We ran HSE06 on a (10$\bar{1}$0) slab of Sn$_{3}$Pt$_{2}$RhLa$_{3}$ (P$\bar{6}$2m) (19.7 Å film) (remark: doubtful: it includes the strain energy of another functional's geometry) and found that its surface energy γ is 1.16 J/m^2.
We ran r2SCAN+SOC on a neutral Mo vacancy (site 1 of 2) in TaNbMo4P6 (P-6m2) (48-atom cell, from the pure elements) (remark: doubtful: it includes the strain energy of another functional's geometry) and found that its E$_{f}$ is 2.75 eV.
When neutral Va$_\text{Te}$ (site 5 of 6) in TaTe$_{3}$ (P2$_{1}$/m) (32-atom cell, Ta-rich) is calculated with r2SCAN+D3(BJ)-ATM (remark: doubtful: it includes the strain energy of another functional's geometry), the E$_{f}$ is 1.85 eV.
When Al$_{3}$Ru$_{4}$Ge$_{3}$ (Cmmm) is calculated with SCAN (remark: doubtful: it includes the strain energy of another functional's geometry), the E$_{mix}$ (ref. Ru$_{2}$Al$_{3}$ and Ru$_{2}$Ge$_{3}$, both I4/mmm) is -47.67 meV atom⁻¹.
We ran PBEsol+DMFT on ordered CrSn$_{1.5}$Si$_{0.5}$ (C2) (remark: not the ground state) and found that its maximum PM-phase persistent d-shell moment is 2.580 μ_B and its maximum equal-time d-shell moment is 3.105 μ_B.
When neutral Va$_\text{Mo}$ (next to 2 S and 4 Se) in Mo$_{3}$NbS$_{3}$Se$_{5}$ (Cm) (24-atom cell) is calculated with HSE06, the electronic density of states near the Fermi level (within about 0.4 eV) is 0.313 states/eV per atom.
When the (010) surface of PtNi2Ag3O6 (C2/m) (9.0 Å film) is calculated with r2SCAN, the average nearest-neighbor distance ⟨d$_{NN}$⟩ is 1.975 Å, the height difference between the highest and lowest nuclei in the film is 7.434 Å and the shortest interatomic contact is 1.906 Å.
When a (100) slab of PbCsBr$_{3}$ (Cmcm) (8.9 Å film) is calculated with HSE06, the E$_{vac}$ − E$_{VBM}$ is 6.06 eV. Measurements on PbCsBr3 (Pnma) find an ionisation energy of 5.8 eV (film).
When Cl$_\text{O}$ (3-fold site) in ordered In$_{0.5}$Ga$_{0.5}$MnO$_{3}$ (R3) (1 in 24) is calculated with PBEsol, the total spin magnetic moment of the cell is 33 μ_B and the largest local spin magnetic moment μ$_{spin}$ is 3.954 μ_B.
We ran r2SCAN+SOC on neutral Ge$_\text{Te}$ (site 4 of 4) in Ge$_{7}$SSe$_{2}$Te$_{4}$ (Cm) (42-atom cell, from the pure elements) (remark: doubtful: it includes the strain energy of another functional's geometry) and found that its E$_{f}$ is 1.43 eV.
When neutral Va$_\text{Zr}$ (site 2 of 2) in Cr$_{2}$Zr$_{3}$N$_{5}$ (C2/m) (30-atom cell, from the pure elements) is calculated with SOGGA (remark: doubtful: it includes the strain energy of another functional's geometry), the E$_{f}$ is 3.58 eV.
When ZnPd$_{2}$Fe (P4/mmm) is calculated with HSE06, the calculated E$_{gap}$ is 0.00 eV.
When In$_{4}$Au$_{5}$AgSb$_{4}$ (P$\bar{1}$) is calculated with SevenNet-l3i5 (machine-learned potential), the Hill-averaged shear modulus G$_{H}$ is 9.46 GPa, the isotropic Young's modulus in the Voigt–Reuss–Hill (VRH) scheme is 26.89 GPa, the highest phonon frequency at q = 0 for the cell used in the calculation is 139.1 1/cm, the isotropic Poisson ratio (VRH) is 0.421, the longitudinal wave velocity of the polycrystalline aggregate is 2.677 km s⁻¹ and the isotropic aggregate V$_{S}$ is 0.987 km s⁻¹.
When a neutral Mo interstitial in NbMo3S7Se (Pm) (24-atom cell) is calculated with HSE06+D3(BJ) (remark: doubtful: the cells may differ in a second way, such as a distortion that only some of them made, so their differences needn't come from the stated change), the electronic density of states near the Fermi level (within about 0.4 eV) is 0.080 states/eV per atom.
We ran PET-OMat-S (machine-learned potential) on In substituting for Si (site 4 of 7) in GeSi7C7Sn (P3m1) (1 in 21) and found that its substitutional energy is 0.92 eV.
We ran r2SCAN on a (110) slab of Ag$_{4}$NiSc$_{5}$ (P4/mmm) (6.9 Å film) and found that its surface energy γ is 1.24 J/m^2.
When a (11$\bar{2}$0) slab of Ti$_{2}$MgC (R3m) (9.2 Å film) is calculated with HSE06, the E$_{vac}$ − E$_{F}$ is 3.32 eV.
We ran PBEsol on a neutral vanadium interstitial in VF$_{3}$ (Pm$\bar{3}$m) (32-atom cell) and found that its electronic density of states near the Fermi level (within about 0.4 eV) is 0.693 states/eV per atom, its spin polarization around the Fermi energy is 100 %, its total spin magnetic moment of the cell is 21 μ_B and its largest local spin magnetic moment μ$_{spin}$ is 2.939 μ_B.
We ran HISS on a (11$\bar{2}$0) slab of CuLa$_{2}$Si (R3m) (6.3 Å film) and found that its E$_{vac}$ − E$_{F}$ is 3.04 eV.
We ran HSE06 on ordered Sr$_{1.5}$Ca$_{0.5}$CuSb (P$\bar{4}$m2) and found that its E$_{f}$ is -0.63 eV per atom.
We ran PBEsol on Sn$_{3}$CuAu$_{3}$ (R$\bar{3}$) and found that its electronic density of states near the Fermi level (within about 0.4 eV) is 0.338 states/eV per atom and its highest phonon frequency at q = 0 for the cell used in the calculation is 163.1 1/cm.
When Cu$_{10}$Au$_{5}$Ag (Immm) is calculated with EAM (force field), the isotropic aggregate V$_{S}$ is 1.380 km s⁻¹ and the Debye temperature Θ$_{D}$ from the average sound velocity is 193.4 K.
We ran HSE06 on GaRhIrTi (I$\bar{4}$m2) and found that its electronic density of states near the Fermi level (within about 0.4 eV) is 0.209 states/eV per atom.
We ran rVV10 on a sheet of MnTe$_{2}$S$_{6}$ (C2/m) (1 layer) and found that its largest local spin magnetic moment μ$_{spin}$ is 2.733 μ_B.